Simulation summary

Within r²SCAN, KZnBe3F9 (P-6c2, No. 188) is found to have a mean atomic volume of 12.8 Å3/atom. Experimentally, it has a volume of 12.90 Å³/atom (diffraction). Ba2ZnWO6 (Fm-3m, No. 225) was studied in r²SCAN, where its mean atomic volume equals 13.4 Å3/atom. Measurements on it find a volume of 13.37 Å³/atom (diffraction). SrCuScS3 (Cmcm, No. 63) was studied in r²SCAN, where its mean atomic volume equals 20.1 Å3/atom. YAg6F12 (R-3, No. 148) was studied in r²SCAN, where its mean atomic volume equals 15.3 Å3/atom. Within r²SCAN, HfSnO4 (I41md, No. 109) is found to have a mean atomic volume of 12.4 Å3/atom. Within r²SCAN, Ba5Ir2O10 (C2221, No. 20) is found to have a mean atomic volume of 16.3 Å3/atom. iodosodalite (Na4Al3Si3O12I) was studied in r²SCAN, where its mean atomic volume equals 15.9 Å3/atom. As measured, it has a volume of 16.02 Å³/atom (293 K, diffraction). Within r²SCAN, Cu2CdGeSe2S2 (Fmm2, No. 42) is found to have a mean atomic volume of 21.4 Å3/atom. inverse spinel NiGa2O4 (P4122, No. 91) was studied in r²SCAN+U, where its mean atomic volume equals 10.1 Å3/atom. Within r²SCAN+rVV10, cotunnite (PbCl2) (Pnma, No. 62) is found to have a mean atomic volume of 25.8 Å3/atom. Measurements on PbCl2 (Pnma) find a volume of 25.91 Å³/atom (diffraction). Ba2VN3 (Cmce) was studied in r²SCAN, where its mean atomic volume equals 18.4 Å3/atom. Within r²SCAN, ordered Hg0.2Cd0.8O (C2/m, No. 12) is found to have a mean atomic volume of 13.3 Å3/atom. CaIrO3 (Cmcm, No. 63) was studied in r²SCAN, where its mean atomic volume equals 11.3 Å3/atom. Experiment gives CaIrO3 (Cmcm) a volume of 11.30 Å³/atom (100 K, diffraction). NaFeO2 (P41212, No. 92) was studied in r²SCAN+U, where its mean atomic volume equals 13.9 Å3/atom. When NaFeO2 (Pna21) is measured, the volume is 13.60 Å³/atom (diffraction). Within r²SCAN, Li3LaAs2 (P-3m1, No. 164) is found to have a mean atomic volume of 19.3 Å3/atom. MgAl2GeN4 (I-42m) was studied in r²SCAN, where its mean atomic volume equals 11.0 Å3/atom. Within r²SCAN+rVV10, K2PdP2 (Cmcm, No. 63) is found to have a mean atomic volume of 25.7 Å3/atom. Experiment gives it a volume of 26.05 Å³/atom (diffraction). Within r²SCAN+rVV10, Ba5P9 (Fdd2, No. 43) is found to have a mean atomic volume of 27.2 Å3/atom. In experiments on it, the volume is 27.18 Å³/atom (diffraction). CsNa2Be6(BO3)5 (C2) was studied in r²SCAN, where its mean atomic volume equals 11.2 Å3/atom. Measurements on CsNa2Be6(BO3)5 (C2) find a volume of 11.24 Å³/atom (293 K, diffraction). YbCuAl (P-62m) was studied in r²SCAN, where its mean atomic volume equals 18.7 Å3/atom. RbFe(SeO3)(SeO4) (R-3m, No. 166) was studied in r²SCAN+U, where its mean atomic volume equals 15.9 Å3/atom. Experimentally, it has a volume of 15.41 Å³/atom (diffraction). Within r²SCAN+rVV10, ordered InSb0.125As0.875 (F-43m, No. 216) is found to have a mean atomic volume of 28.9 Å3/atom. Within r²SCAN, AgCuPO4 (P21/c, No. 14) is found to have a mean atomic volume of 11.7 Å3/atom. As measured, it has a volume of 11.65 Å³/atom (293 K, diffraction). V2O(PO4) (I41/amd) was studied in r²SCAN+U, where its mean atomic volume equals 11.3 Å3/atom.